First-principles data

Task: estimate the GGA-PBEsol result for GaCaSiH (P3m1, No. 156) (+3% equibiaxial strain in (0001)).
Answer: bulk modulus K 47 GPa

Task: estimate the r²SCAN result for ZrInN2 (P4/mmm) (1 + 1 superlattice).
Answer: bulk modulus K 200 GPa

Q: What does GGA-PBEsol give for lanthanum scandium oxide (P-6m2, No. 187)?
A: The bulk modulus K is 117 GPa.

As measured, TaC (Fm-3m) at ambient pressure has a bulk modulus of 330 GPa.
Task: estimate the GGA-PBEsol result for rock-salt TaC (Fm-3m) (at 4 GPa).
Answer: bulk modulus K 364 GPa

In the lab, CuAlSe2 (I-42d) shows a bulk modulus of 84 GPa (chalcopyrite).
Task: estimate the GGA-PBEsol result for chalcopyrite copper aluminium diselenide (I-42d, No. 122).
Answer: bulk modulus K 73 GPa

Task: estimate the PET-OMAD-S (machine-learned potential) result for ScHfB4 (Pmmm, No. 47).
Answer: bulk modulus K 204 GPa

Experiment gives BN (F-43m) a bulk modulus of 400 GPa (zinc blende, Brillouin scattering).
Q: What does GGA-PBE give for boron nitride (F-43m, No. 216)?
A: The bulk modulus K is 374 GPa.

Task: estimate the GGA-PBEsol result for RuSe2 (Pa-3) (at 6 GPa).
Answer: bulk modulus K 190 GPa

Task: estimate the GGA-PBEsol result for ordered Sc0.5Al0.5N (P4/nmm, No. 129).
Answer: bulk modulus K 224 GPa

In experiments on Sn (Fd-3m), the bulk modulus is 43 GPa (diamond cubic (alpha)).
Task: estimate the GGA-PBEsol result for α-Sn (Fd-3m).
Answer: bulk modulus K 42 GPa

Q: What does PET-OMAD-S (machine-learned potential) give for K4H3Cl (Pm-3m, No. 221)?
A: The bulk modulus K is 19 GPa.

When unstrained ZnS (zincblende, F-43m) is measured, the bulk modulus is 77.6 GPa.
Task: estimate the GGA-PBEsol result for zinc-blende ZnS (F-43m, No. 216) (+0.8% equibiaxial strain in (001)).
Answer: bulk modulus K 78 GPa

In experiments on TaP (I41md), the bulk modulus is 225 GPa (synchrotron XRD in a diamond anvil cell).
Task: estimate the GGA-PBEsol result for tantalum monophosphide (I41md, No. 109).
Answer: bulk modulus K 220 GPa

Task: estimate the GGA-PBEsol result for Bi2LuO4Br (P4/mmm, No. 123).
Answer: bulk modulus K 77 GPa

Task: estimate the GGA-PBEsol result for CuBeS2 (P-4m2, No. 115).
Answer: bulk modulus K 94 GPa

In experiments on GaAs (F-43m), the bulk modulus is 75 GPa (cubic).
Task: estimate the GGA-PBEsol result for gallium(III) arsenide.
Answer: bulk modulus K 70 GPa